Benchmark for NaAlSe2 (C2/c)

Volume
- calculated, r2SCAN+rVV10: 24.44 Å³/atom
- calculated, r²SCAN: 25.02 Å³/atom
- experiment: 24.88 Å³/atom (diffraction)